Simulation summary

PET-OMat-S (machine-learned potential) gives intermetallic CoCuAl₂ [P4/mmm] a compression modulus of 140 GPa.
MACE-MPA-0 (machine-learned potential) gives BaSr3O2I4 [Cm] a compression modulus of 25 GPa.
PET-OMat-S (machine-learned potential) predicts that intermetallic CuSn₄ [Ccce] has a compression modulus of 45 GPa.
rigid-ion Morse (force field) gives nickel titanium tin oxide (Ni₂TiSnO₆) [R3] a compression modulus of 165 GPa.
PET-OMat-S (machine-learned potential) predicts that intermetallic AgCu₂Sn [Pmm2] has a compression modulus of 90 GPa.
PET-OMat-S (machine-learned potential) predicts that ruthenium iridium nickel silicide (RuIr₂NiSi₈) [P2/m] has a compression modulus of 164 GPa.
PBEsol gives intermetallic RuNiAl₂ [P4/mmm] a compression modulus of 192 GPa.
MACE-MPA-0 (machine-learned potential) gives PtNiAl3 [P3m1] a compression modulus of 147 GPa.
PET-MAD-S 1.6 (machine-learned potential) gives ferroelectric TaLiO₃ a compression modulus of 127 GPa. Measurements on it find a bulk modulus of 126.36 GPa (trigonal, 298 K, adiabatic, Hill average of single-crystal elastic constants).
PET-OMat-S+D3(BJ) (machine-learned potential) gives MoW₃Se₄Te₄ [Pm] a compression modulus of 50 GPa.
MACE-MPA-0 (machine-learned potential) predicts that NiCo₃SiGe [Pm] has a compression modulus of 207 GPa.
MACE-MPA-0+D3(BJ) (machine-learned potential) predicts that sodium lithium niobium oxide (Na₃LiNb₄O₁₂) [C2] has a compression modulus of 70 GPa.
PET-OMAD-S (machine-learned potential) gives PdSeS [P2₁3] a compression modulus of 95 GPa.
LDA gives sodium lithium chloride (NaLi₃Cl₄) [Pm3̄m] a compression modulus of 40 GPa.
PET-OMat-S (machine-learned potential) predicts that lanthanum yttrium selenide (LaY₃Se₄) [Pm3̄m] has a compression modulus of 72 GPa.
PBE predicts that chalcopyrite ZnGeP2 [I-42d] has a compression modulus of 75 GPa. Experiment gives it a bulk modulus of 79 GPa (energy-dispersive x-ray diffraction in a diamond anvil cell).
MACE-MPA-0 (machine-learned potential) predicts that hafnium tantalum carbide (Hf₃Ta₅C₅) [Cm] has a compression modulus of 226 GPa.
PET-OMat-S (machine-learned potential) predicts that Fe2GeSi [P-6m2] has a compression modulus of 161 GPa.
PBE predicts that cadmium hafnium oxide (CdHfO₃) [R32] has a compression modulus of 139 GPa.
PBE+D3(BJ) predicts that Sn₁₄GeC [F4̄3m] has a compression modulus of 41 GPa.
PET-OMAD-S (machine-learned potential) gives lead cadmium telluride (Pb₃Cd₂Te₅) [C2/m] a compression modulus of 44 GPa.
MACE-MPA-0 (machine-learned potential) gives ZnCdNCl [R3m] a compression modulus of 28 GPa.
PET-OMat-S (machine-learned potential) predicts that niobium tungsten chromium phosphide (NbW₂CrP₂) [P4mm] has a compression modulus of 201 GPa.
MACE-MPA-0 (machine-learned potential) predicts that ruthenium niobium oxide (RuNbO₄) [Cmmm] has a compression modulus of 203 GPa.
PBE gives lanthanum hafnium zirconium oxide (La₄HfZr₃O₁₄) [R3̄m] a compression modulus of 158 GPa.
PET-MAD-S 1.6 (machine-learned potential) gives rubidium cadmium iodide (Rb₂CdI₄) [I4/mmm] a compression modulus of 13 GPa.
PET-OMAD-S (machine-learned potential) predicts that Al₂Ga₂In₄Sb₅As₃ [Pm] has a compression modulus of 49 GPa.
PET-OMat-S (machine-learned potential) gives intermetallic Hf₂RuNi [P4/mmm] a compression modulus of 167 GPa.
PBEsol gives Al3InP4 [P-43m] a compression modulus of 82 GPa.
SevenNet-l3i5 (machine-learned potential) gives hafnium zirconium titanium nitride (HfZrTiN₃) [Imm2] a compression modulus of 251 GPa.
PBEsol predicts that SnPb3Se4 [Pm-3m] has a compression modulus of 55 GPa.
PET-OMat-S (machine-learned potential) gives cobalt gold silicide (CoAuSi₂) [Pmn2₁] a compression modulus of 145 GPa.